r2SCAN+rVV10 gives In4AlP5 (R3m) a mh* (harmonic average over directions) of 0.225 m_e.

PBE predicts that CdZnSSe (P3m1, trigonal) (+1% isotropic strain within the (0001) plane) has a strain energy per atom of 1.233 meV per atom and a direction-averaged in-plane stress σip (positive for tension) of 0.966 GPa.

PET-OMat-S (machine-learned potential) gives GaAl2As3 (gallium aluminum arsenide) (P3m1, trigonal) a bulk elastic modulus of 64 GPa.

LDA predicts that TiZrTe4 (titanium zirconium telluride) (P2/m, monoclinic) (uniaxially strained by +1.2% along [010]) (remark: doubtful) has a DOS within ~0.2 eV of EF of 0.377 states/eV per atom.

PET-MAD-S 1.6 (machine-learned potential) predicts that GaAl5P3As3 (Cm, monoclinic) has a bulk elastic modulus of 73 GPa.

rigid-ion Morse (force field) predicts that Ba2ZrTiO6 (barium zirconium titanium oxide) (Fm-3m, cubic) (uniaxially strained by -0.5% along [001]) has a volume per atom of 14 Å3/atom.

MACE-MPA-0 (machine-learned potential) gives ilmenite-type MnSnO3 (-1.5% isotropic strain within the (0001) plane) a volume per atom of 12 Å3/atom. As measured, unstrained MnSnO3 (R-3) has a volume of 12.02 Å³/atom (diffraction).

PBEsol gives MgO (magnesium oxide) (+3% isotropic strain within the (001) plane) a density of 3.440 g/cm^3, an average nearest-neighbor distance of 2.069 angstrom, a minimum first-shell distance around O of 2.069 angstrom, a longest O–X distance (X = first-shell neighbor) of 2.168 angstrom and a (001) out-of-plane strain of -1.686 %. Measurements on unstrained MgO (periclase, Fm-3m) find a density of 3.6 g/cm³ (298 K).

PBE predicts that Sr2ZrMnO6 (strontium zirconium manganese oxide) (P4/mmm, tetragonal) (remark: not the ground state) has a volume per atom of 13 Å3/atom.

PBE gives CoNiGeSi (P2_1, monoclinic) (+2% isotropic strain within the (001) plane) a longest Ge–X distance (X = first-shell neighbor) of 2.943 angstrom and a (001) out-of-plane strain of -1.980 %.

r²SCAN gives TaVS5 (tantalum vanadium sulfide) (I4mm, tetragonal) a DOS within ~0.2 eV of EF of 0.562 states/eV per atom.

MACE-MPA-0 (machine-learned potential) predicts that Ta2O5 (tantalum oxide) (Cmmm, orthorhombic) (uniaxially strained by +3% along [001]) has a strain energy per atom of 22.91 meV per atom and a longitudinal stress in uniaxial tension (+) or compression (−) of 16.57 GPa.

PBE predicts that SrCaHf2O6 (strontium calcium hafnium oxide) (P4/mmm, tetragonal) has a volume per atom of 14 Å3/atom.

PET-OMat-S (machine-learned potential) predicts that Ta2WC3 (tantalum tungsten carbide) (I4/mmm, tetragonal) has an elastic stiffness coefficient c44 of 134.9 GPa.

r²SCAN gives Na2Zn2CSe (P4mm, tetragonal) (uniaxially strained by +3% along [110]) (remark: doubtful) a mh* (harmonic average over directions) of 0.813 m_e.

r²SCAN gives LiNi3Cu3Sn (Amm2) an a of 4.190 angstrom, a lattice parameter b of 5.185 angstrom, a c of 9.045 angstrom, a density of 8.322 g/cm^3, an average nearest-neighbor distance of 2.510 angstrom and a minimum first-shell distance around Cu of 2.490 angstrom.